DFT results

With HSE12, we obtain for tetragonal V₃Ta₂TiC₆ (P4mm) a volume per atom of 10 A^3/atom.
Experimentally, Pt3Ga (P4/mbm) has a volume of 14.76 Å³/atom (diffraction). With PET-OMat-S (machine-learned potential), we obtain for orthorhombic Pt₃Ga (Fmmm) a volume per atom of 15 A^3/atom.
With MACE-MPA-0+D3(BJ) (machine-learned potential), we obtain for tetragonal Ca₂ScAgO₄ (P4/mmm) (remark: without LO-TO splitting) a highest phonon wavenumber at q = 0 (without LO–TO splitting) of 761 cm-1.
With HSE06+BSE, we obtain for rhombohedral BaLa₂SnO₆ (R3) (uniaxial strain ∥ [0001]: -1.5%) (remark: doubtful) a binding energy of the lowest zero-momentum exciton of 0.496 eV and a RI at 589 nm (incl. excitons) of 2.084.
Calculations on trigonal InAlPAs (P3m1) with PBEsol on HSE06 bands + SOC yield a hole mobility in the ab plane at 300 K of 230.4 cm² V⁻¹ s⁻¹, a c-axis μp at 300 K of 105.0 cm² V⁻¹ s⁻¹, a hole mobility along the stress direction at 300 K of 230.4 cm² V⁻¹ s⁻¹ and a mean hole mobility transverse to the applied stress at 300 K of 167.7 cm² V⁻¹ s⁻¹.
Calculations on tetragonal NbAu₄ (I4/m) (uniaxial strain ∥ [001]: -2.4%) with GGA-PBEsol yield an average DOS within approximately ±0.2 eV of the Fermi level of 0.985 states/eV per atom, an E_strain of 1.806 meV atom⁻¹ and a stress along the uniaxial loading direction (positive for tension) of -1.147 GPa.
With SCAN, we obtain for orthorhombic BaPb₂F₆ (Immm) (at a pressure of 5 GPa) a calculated smallest valence-to-conduction band gap at the same k-point of 5.221 eV.
Calculations on tetragonal LiTaN₂ (I-42d) with SOGGA11 yield an average high-frequency dielectric constant of 6.189, a direction-averaged n(0) of 2.488 and a refractive index difference ne − no of 0.237.